| compound | space group | case | method | remark | volume per atom [Å³ per atom] | experiment |
|---|---|---|---|---|---|---|
| Br1 La1 O1 | P4/nmm | - | PET-OMAD-S+D3(BJ) (machine-learned potential) | doubtful: it relaxed to a cell whose proportions differ from the given one's by over 8% | 20.4 | volume 21.07 Å³/atom (diffraction) |
| Au1 La3 N3 | P4/mmm | +1.5% [100] uniaxial strain | r2SCAN+SOC | - | 18.6 | - |
| S2 Sc2 Te1 | I4/mmm | - | r2SCAN-L | - | 23.4 | - |
| F3 H3 Mo1 | R3m | 4 GPa | r2SCAN+rVV10 | - | 7.9 | - |
| Cu7Cd | Fm-3m | - | GFN1-xTB (tight binding) | - | 14.5 | - |
| Ca2 Ni1 O6 Pd1 | R3 | - | PET-OMat-S (machine-learned potential) | - | 12.3 | - |
| C5 Cr1 Hf1 Ti3 | R3m | -2.25% (0001) biaxial strain | PET-OMat-S (machine-learned potential) | - | 10.0 | - |
| ordered Ga<sub>0.5</sub>Al<sub>0.5</sub>As | P3m1 | - | r2SCAN | - | 22.8 | - |
| C4 Nb1 Si2 W1 | P3m1 | - | PBEsol | - | 11.7 | - |
| C1 Mo2 N3 Nb2 | P3m1 | +2.4% [0001] uniaxial strain | PBEsol | - | 10.5 | - |
| Ba1 Ir1 Sn1 | P4/nmm | - | SOGGA | - | 27.0 | - |
| Sb4 Ti1 | Ibam | - | r2SCAN+D3(BJ) | - | 24.7 | - |
| Mg2 O3 Pb1 | Immm | - | MACE-MPA-0 (machine-learned potential) | - | 12.9 | - |
| L12 Fe<sub>3</sub>Pt | - | - | PET-OMat-S (machine-learned potential) | - | 13.1 | volume 14.49 Å³/atom (diffraction) |
| Ca1 Cs2 S4 Zn2 | C2/m | - | SevenNet-l3i5 (machine-learned potential) | - | 27.7 | - |
| As1 C1 Cr4 Mn2 | P-3m1 | - | HISS | - | 11.0 | - |